As measured, Ti2CS (P63/mmc) has a = 3.21, c = 11.22 Å (MAX phase).
Q: What does HSE06+D3 give for Ti2CS in P63/mmc?
A: The unit cell dimension a is 3.130 angstrom and the lattice constant c is 11.028 angstrom.

In experiments on BaMn2P2 (I4/mmm), the ordered moment is 4.2 μB (for Mn, give or take 0.1, at a low temperature).
Q: What does AM05 give for BaMn2P2 in #139?
A: The spin moment per Mn atom is 1.31 Bohr magnetons.

When Na2MoO4 (Fd-3m) is measured, the optical gap is 4.57 eV (absorption edge from [F(R)hv]^2 plot, UV-Vis diffuse reflectance).
Q: What does HSEsol give for sodium molybdate in #227?
A: The calculated minimum direct energy gap is 6.21 eV.

Q: What does B3LYP give for Co3Al2Si3O12 in Ia-3d?
A: The spin moment per Co atom is 2.67 Bohr magnetons.

Task: estimate the B3LYP result for Ba2B6O9(OH)4 in #4.
Answer: calculated band gap 7.26 eV

Task: estimate the HSE06 hybrid DFT result for zinc phosphorus trisulfide in #12.
Answer: formation energy from the elements -0.50 eV per atom

In the lab, AgGaO2 (R-3m) shows a bulk modulus of 169 GPa (3-layer polytype, powder, synchrotron XRD to 9.7 GPa).
Q: What does RPBE give for 3R-silver gallium oxide?
A: The B_0 is 122 GPa.

In the lab, Ti3GeC2 (P63/mmc) shows a highest zone-centre phonon of 664 cm⁻¹ (highest Raman-active mode, A1g, Raman spectroscopy).
Task: estimate the r²SCAN+D3 result for Ti3GeC2 in P63/mmc (remark: without LO-TO splitting).
Answer: highest phonon wavenumber at q = 0 (without LO–TO splitting) 687 cm^-1